Calculated properties

PET-OMAD-S (machine-learned potential) predicts that CaRu2BPb2 (space group P4/mmm, No. 123) has a Hill shear modulus of 41.52 GPa, an E_VRH of 109.1 GPa, a C11 of 240.5 GPa, a C12 of 52.09 GPa, a C13 of 58.22 GPa and a C33 of 111.3 GPa. HSEsol gives scheelite-type ZrGeO4 a calculated energy gap of 5.68 eV. DFT-PBEsol predicts that Pb5HgS6 (space group C2/m, No. 12) (+1.6% biaxial strain parallel to (001)) has an energy relative to the unstrained structure of 2.652 meV/atom and a ⟨σ_∥⟩ (tension positive) of 1.124 GPa. DFT-HSE06 gives ZnCdMnNbO6 (space group P1, No. 1) (ferromagnetic (100) sheets with alternating magnetization) a calculated energy gap of 3.13 eV. DFT-r2SCAN predicts that LiNbO3-type MgTiO3 (+1% biaxial strain parallel to (0001)) has a mean atomic volume of 10.3 Å^3/atom. When unstrained MgTiO3 (R-3) is measured, the volume is 10.25 Å³/atom (diffraction). SevenNet-l3i5+D3(BJ) (machine-learned potential) predicts that Mg3Bi2S2Cl8 (space group C2/m, No. 12) has a ΔH_f of -1.28 eV/atom. DFT-PBEsol predicts that Y2Ag (space group P-62m, No. 189) (at p = 4 GPa) has a mean atomic volume of 24.8 Å^3/atom. SevenNet-0 (machine-learned potential) predicts that Hg2CdSn2S5 (space group R3m) has a ΔH_f of -0.24 eV/atom. DFT-r2SCAN gives Co2PtGaGe (space group Amm2) (at 6 GPa) a calculated energy gap of 0.00 eV. DFT-PBEsol predicts that CoIn2 (space group Fddd) (+1.5% uniaxial strain along [001]) has a mean atomic volume of 17.8 Å^3/atom. Experimentally, unstrained CoIn2 (Fddd) has a volume of 18.46 Å³/atom (diffraction). DFT-HSE06 gives ScLuAl2O6 (space group P-3m1) a calculated energy gap of 5.68 eV. DFT-HSE06 gives CsRbK4Cl6 (space group C2/m, No. 12) a ρ_calc of 2.352 g/cm3, a mean nearest-neighbour distance of 3.212 Å, a unit-cell parameter a of 24.00 Å, a unit-cell edge length b of 4.597 Å, a unit cell dimension c of 7.973 Å and a cell angle beta (conventional cell) of 109.4 deg. DFT-PBEsol gives Ag6CdIn (space group P4/mmm, No. 123) a D(E) averaged from about 0.2 eV below to about 0.2 eV above E_F of 0.293 states/eV per atom. r2SCAN+rVV10 predicts that MnGeSe4 (space group C2/m) has a ΔH_f of -0.44 eV/atom. DFT-HSE06 predicts that Fe7Sn7F34 (space group C2/m, No. 12) (at the lattice parameters of Fe7Pb7F34) has a magnetic moment per atom of 0.71 μB per atom. DFT-HSE06 gives Ba2Al3FeO8 (space group P3, No. 143) a calculated energy gap of 4.80 eV. DFT-HSE06 gives chalcopyrite ZnSnP2 a unit-cell parameter a of 5.666 Å, a unit cell dimension c of 11.34 Å, a ρ_calc of 4.490 g/cm3, a mean nearest-neighbour distance of 2.427 Å, a minimum distance from Sn to its nearest neighbors of 2.512 Å and a largest Sn–ligand distance in the first coordination shell of 2.512 Å. When it is measured, a = 5.65, c = 11.3 Å and the density is 4.52 g/cm³ (chalcopyrite, 298 K, X-ray). SevenNet-0 (machine-learned potential) gives CrCo8 (space group I4/mmm) an incompressibility of 123 GPa. r2SCAN+D3(BJ)-ATM predicts that cubic KNbO3 (-1% [001] uniaxial strain) has a mean atomic volume of 12.6 Å^3/atom. Measurements on unstrained KNbO3 (P4mm) find a volume of 12.98 Å³/atom (diffraction). MS-PBEl predicts that La2YBiO4Te2 (space group Amm2, No. 38) has a ΔH_f of -2.45 eV/atom. PET-OMAD-S (machine-learned potential) predicts that Sc3Cu2Zn (space group P4/mmm, No. 123) has a C44 of 57.08 GPa, a Poisson's ratio (Hill) of 0.287, a longitudinal wave speed c_L in a polycrystal of 5.151 km/s, a transverse acoustic velocity v_T in polycrystalline form of 2.813 km/s and an elastic Debye temperature θ_D of 363.2 K. TPSS predicts that 15R-ZnS (space group R3m, No. 160) has an electron band mass of 0.18 m_0. As measured, ZnS (phase not stated) has an electron mass of 0.28 m_e (at Γ). DFT-r2SCAN predicts that YNiPb (space group P63/mmc, No. 194) has a ΔH_f of -0.47 eV/atom. rev-vdW-DF2 gives C10H4Cl5NO2S (space group P-1, No. 2) (under uniaxial strain of -3% in the [001] direction, other dimensions fixed) an electron band mass of 4.18 m_0. B3PW91 predicts that Pb3S4 (space group Pbam, No. 55) has a strong-absorption onset (α = 10 μm⁻¹) of 2.122 eV, a power reflection coefficient at 589 nm of 34.39 %, an index of refraction at 589 nm of 3.781, an Im(ñ) at 589 nm of 0.440, an index of refraction at 193 nm of 1.279 and an Im(ñ) at 193 nm of 2.274. DFT-HSE06 predicts that Hf5CoZn4 (space group P4/mmm, No. 123) has a calculated energy gap of 0.00 eV. DFT-HSE06 predicts that hexagonal LiO (space group P63/mmc, No. 194) (-0.75% [1-100] uniaxial strain) has a mean atomic volume of 8.0 Å^3/atom. In the lab, unstrained LiO (P63/mmc) shows a volume of 8.47 Å³/atom (diffraction). HSE06+D3 gives C18Br2F10N2S2 (space group P21/c, No. 14) (at p = 4 GPa) a unit-cell parameter a of 9.534 Å, a unit-cell edge length b of 14.45 Å, a unit cell dimension c of 6.061 Å, a ρ_calc of 2.656 g/cm3, a mean nearest-neighbour distance of 1.384 Å and a minimum distance from F to its nearest neighbors of 1.323 Å. DFT-PBEsol gives Ca2InSbO6 (space group R3) a mean atomic volume of 12.8 Å^3/atom. DFT-PBEsol gives davemaoite (CaSiO3) (space group Pm-3m, No. 221) a calculated energy gap of 3.94 eV. SevenNet-0 (machine-learned potential) predicts that PdCu2Te6 (space group P-31m, No. 162) has a ΔH_f of -0.16 eV/atom. DFT-r2SCAN gives Nb3MnSi2Sn2 (space group P-6m2, No. 187) (at the lattice parameters of Nb3TiSi2Sn2) a magnetic moment per atom of 0.28 μB per atom.